Computed values

HSEsol gives rock-salt ScN in Fm-3m (+4.5% uniaxial strain along [111]) a volume of 11 Å³/atom. In experiments on unstrained ScN (Fm-3m), the volume is 10.94 Å³/atom (diffraction).